Crystal & Space group & Case & Method & Remark & Result & expt. \\
\hline
2H-silicon carbide & P6$_{3}$mc, No. 186 & (0001)-plane biaxial strain: +1.5% & DFT (PBE) & without LO-TO splitting & highest Γ-point phonon frequency 801 cm⁻¹ & unstrained SiC (3-layer polytype, F-43m): highest zone-centre phonon 795 cm⁻¹ (Raman) \\
NiCoO$_{2}$ & R-3m, No. 166 & using the PtCoO$_{2}$ cell parameters & DFT (PBE) & - & average Fermi velocity 1.470 10⁵ m/s; max. atomic spin moment m$_{s}$ 0.768 μB & - \\
WSSe & - & atomically thin sheet, both in-plane lattice constants changed by +3.2% & DFT (PBE) & - & harmonic average of the effective mass of holes over crystal directions 1.615 m_0; energy difference ΔE with respect to the unstrained lattice 27.73 meV per atom; average in-plane stress (tensile positive) 4.484 N/m & - \\
YScN$_{2}$ & P4/mmm, No. 123 & - & DFT (PBE) & without LO-TO splitting & highest Γ-point phonon frequency 514 cm⁻¹ & - \\
SiO2 & Pna21 & - & DFT-LDA & - & cell volume per atom 14.4 Å³/atom & SiO2 (P3221): volume 12.58 Å³/atom (298 K, diffraction) \\
GdWO$_{4}$Cl & C2/m, No. 12 & - & PBE+U & - & formation energy -2.74 eV per atom & - \\
RuCoGa$_{2}$ & P4/mmm, No. 123 & 6 GPa & PET-OMat-S (machine-learned potential) & - & cell volume per atom 12.6 Å³/atom & - \\
WMoSi$_{4}$ & P2, No. 3 & (010)-plane biaxial strain: +1.6% & DFT (PBEsol) & - & cell parameter a 6.692 Å; unit-cell edge length b 4.543 Å; cell parameter along the c axis 8.054 Å; crystal density 7.978 g/cm^3; average nearest-neighbour interatomic distance 2.586 Å; d$_{min}$(Si–first shell) 2.580 Å & - \\
InGaSe$_{2}$ & P4/mmm, No. 123 & - & DFT (PBEsol) & - & cell volume per atom 22.5 Å³/atom & - \\
cubic Laves phase CaPd$_{2}$ & - & - & DFT (PBEsol) & - & crystal density 7.631 g/cm^3; average nearest-neighbour interatomic distance 2.844 Å; cell parameter a 7.608 Å; mean bond length between the Ca site and its 16 nearest neighbours 3.189 Å & a = 7.665 Å (C15 Cu2Mg type) \\
Mg$_{2}$Cd$_{6}$S$_{3}$Se$_{5}$ & Cm, No. 8 & - & r2SCAN meta-GGA & - & harmonic average of the effective mass of holes over crystal directions 0.418 m_0 & - \\
beta-diniobium nitride & - & - & DFT (PBE) & - & cell volume per atom 13.6 Å³/atom & - \\